First-principles data

Sc4P3Se (Pm-3m) by PBEsol → energy of formation -1.64 eV per atom
Mg2Zn2STe3 (Pmm2), on the lattice of Mg2Cd2STe3 by r2SCAN (remark: doubtful: two programs disagree under PBEsol) → lowest optical phonon at the zone centre (negative if imaginary) -32.87 cm⁻¹
RbBaAgVSe4 (I-4) by r2SCAN+rVV10 → volume 29.2 Å³ per atom
silver tantalate (C2/m), under biaxial strain of +0.8% in the (010) plane by PBEsol → volume 14.5 Å³ per atom [experimental value: unstrained AgTaO3 (R3c): volume = 12.10 Å³/atom (diffraction)]
ScAgSSe (Cm), (010)-plane biaxial strain: -3%, cell clamped out of plane by HSE06 → computed smallest direct gap 2.241 eV
SnPt2S2Te2Se2 (Cm) by rVV10 → volume 24.1 Å³ per atom
intermetallic TiPdAl (P6_3/mmc), under biaxial strain of +2% in the (0001) plane by r2SCAN → strain normal to the (0001) plane -1.849 %
cesium yttrium selenide CsYSe2 (P-3m1) by PBEsol → long-wavelength refractive index (mean over directions) 2.404
intermetallic Sc3Au2Pt (P4/mmm) by SevenNet-0 (machine-learned potential) → lowest optical phonon at the zone centre (negative if imaginary) 38.52 cm⁻¹
cobalt gallium germanide Co4Ga3Ge (P4/mmm), uniaxial strain ε = +1% along [110] by PBEsol → net moment 0.19 μB per atom
iron iridium silicide FeIrSi8 (Cmmm) by HSE12s → volume 14.8 Å³ per atom
indium aluminum nitride In2Al3N5 (R3m), under 20 GPa by r2SCAN+D4 → lowest optical phonon at the zone centre (negative if imaginary) 52.31 cm⁻¹, mean electronic relative permittivity 5.117, long-wavelength refractive index (mean over directions) 2.262
Na3Ir3Se5S (Cm) by PET-OMAD-S (machine-learned potential) → transverse speed of sound in a polycrystal 1.975 km/s, elastic Debye temperature 243.0 K
intermetallic Au5AgGa (P4/mmm) by HSE06 (remark: doubtful: it includes the strain energy of another functional's geometry) → energy of formation -0.07 eV per atom
magnesium cadmium phosphide Mg2CdP2 (P3m1) by r2SCAN → hole mass (harmonic mean over directions) 0.336 m_e
CaGeO3 perovskite (Pnma), -2.25% biaxial strain in the (100) plane, other dimensions held by PBEsol → static permittivity 15.8 [experimental value: CaGeO3 (perovskite, Pnma): static permittivity = 25 (approximate, decompressed high-pressure phase, infrared reflectivity)]